First-principles data

GGA-PBEsol gives Sn3SeTe2 [P-3m1] a frequency of the lowest Γ-point optical mode (negative values denote imaginary frequencies) of 27.49 cm^-1.
GGA-PBEsol predicts that NbW3Si8 [#10] has an E_f of -0.48 eV atom⁻¹.
GGA-PBE predicts that fluorite-type cobalt disilicide [#225] has an average volume per atom of 12.8 Å³/atom. In experiments on it, the volume is 12.87 Å³/atom (diffraction).
PET-OMAD-S (machine-learned potential) predicts that HgCa2H6 [#139] has a second-order elastic constant C11 of 89.50 GPa, a second-order elastic constant C12 of 14.02 GPa, a second-order elastic constant C13 of 38.99 GPa, a second-order elastic constant C33 of 70.56 GPa and a second-order elastic constant C44 of -15.82 GPa.
MACE-MPA-0 (machine-learned potential) gives HfSiS [#129] ((001) plane strained biaxially by +2%) a frequency of the lowest Γ-point optical mode (negative values denote imaginary frequencies) of 89.66 cm^-1.
GGA-PBE predicts that ZrPtSi [F-43m] has an E_f of -1.03 eV atom⁻¹.
DFT-LDA gives MnCoPt3Ni3 [P-4m2] an E_f of -0.09 eV atom⁻¹.
GGA-PBEsol gives GaScY6N8 [#10] ((001) plane strained biaxially by -1.2%) a length of lattice vector a of 5.795 Å, a unit-cell parameter b of 3.307 Å, a length of lattice vector c of 11.09 Å, a theoretical density of 6.019 g/cm³, an average nearest-neighbor distance of 2.322 Å and a shortest N–neighbor distance in the first coordination shell of 2.226 Å.
PBE+U predicts that V2O3F [#12] has a length of lattice vector a of 8.999 Å, a unit-cell parameter b of 6.525 Å, a length of lattice vector c of 8.991 Å and a ∠(a, c) of the conventional cell of 92.20 °.
PBE+D3(BJ) gives SrPbSn2O6 [Pmm2] an E_f of -1.78 eV atom⁻¹.
MACE-MPA-0 (machine-learned potential) predicts that Mn2Si5 [#123] has a second-order elastic constant C44 of 69.49 GPa, a Voigt-Reuss-Hill Poisson ratio ν_VRH of 0.280, a longitudinal wave velocity of the polycrystalline aggregate of 7.582 km s⁻¹, a polycrystalline shear wave velocity of 4.192 km s⁻¹ and a θD^el of 582.5 K.
GGA-PBE predicts that FeMnTi2 [#123] has a magnetic moment of 0.14 μB per atom.
GGA-PBEsol predicts that rutile hafnium(IV) oxide [#136] (remark: doubtful: it includes the strain energy of another functional's geometry) has an E_f of -3.57 eV atom⁻¹. As measured, HfO2 (phase not stated) has a formation enthalpy of -1113.5 kJ/mol (298 K).
GGA-PBEsol gives Mg2NaRbF6 [#123] an E_f of -3.25 eV atom⁻¹.
GGA-PBE gives c-boron nitride ((001) plane strained biaxially by -1%) a frequency of the lowest Γ-point optical mode (negative values denote imaginary frequencies) of 1041 cm^-1 and a mean high-frequency relative permittivity of 4.592. In experiments on unstrained BN (zincblende, F-43m), the electronic permittivity is 4.5.
BKS (force field) gives α-cristobalite silicon(IV) oxide [#92] a total-energy difference E − E_I4/mmm of -54.64 meV/atom.